First-principles data

[DFT-PBEsol] Ta3Pd2 in I4/mmm: volume = 16.4 Å³/atom
[r²SCAN+rVV10] LiHfNi4 in F-43m: volume = 12.3 Å³/atom
[DFT-r2SCAN] Pd3HgPbSe2 in R-3m: volume = 20.9 Å³/atom
[DFT-HSE06] AgHg2GaTe4 in I-42m: volume = 33.1 Å³/atom
[r²SCAN+rVV10] GaAl2P3 in Cc: volume = 20.3 Å³/atom
[DFT-r2SCAN] SrCd2Ge2 in I4/mmm: volume = 23.9 Å³/atom; vs measured: volume = 24.18 Å³/atom (diffraction)
[r²SCAN+rVV10] AgZn2InS4 in I-42m: volume = 21.6 Å³/atom
[revTPSS] HoCoSi in P4/nmm: volume = 16.6 Å³/atom
[DFT-PBEsol] Rb3BaNb4(PO4)8 in C2/m: volume = 15.7 Å³/atom
[DFT-r2SCAN] ZrW2O8 in C2/c: volume = 12.9 Å³/atom; vs measured: ZrW2O8 (P213): volume = 17.44 Å³/atom (diffraction)
[DFT-r2SCAN] FeNiSi in Pnma, NM calculation: volume = 10.5 Å³/atom
[DFT-r2SCAN] CaRh6Si3Sb in P-6m2: volume = 15.4 Å³/atom
[MS2] HfTiPd6 in P6_3/mmc: volume = 15.0 Å³/atom
[DFT-r2SCAN] Be7Al8ReSi8N24 in P1: volume = 9.2 Å³/atom
[r²SCAN+rVV10] BaZn(BO3)F in P-6: volume = 13.4 Å³/atom; vs measured: volume = 13.59 Å³/atom (diffraction)
[r²SCAN+rVV10] InAsTe3 in P2_1/c: volume = 34.5 Å³/atom
[DFT-r2SCAN] Al2Se3 in Cc: volume = 25.2 Å³/atom; vs measured: volume = 24.63 Å³/atom (diffraction)
[DFT-r2SCAN] YNbRu2 in P4/mmm: volume = 17.6 Å³/atom
[DFT-r2SCAN] Pd5GaAs in P4/mmm: volume = 15.4 Å³/atom
[DFT (LDA)] YRh4Ge6 in I-42m: volume = 16.8 Å³/atom
[DFT-r2SCAN] YCu2Sb2 in Cmcm: volume = 20.6 Å³/atom
[DFT-r2SCAN] LaPtGa2 in Cmcm: volume = 20.9 Å³/atom
[r²SCAN+rVV10] Na2Re3Se6 in C2/c: volume = 22.3 Å³/atom
[r²SCAN+U] Ca3Fe4V6O24 in P-1: volume = 13.4 Å³/atom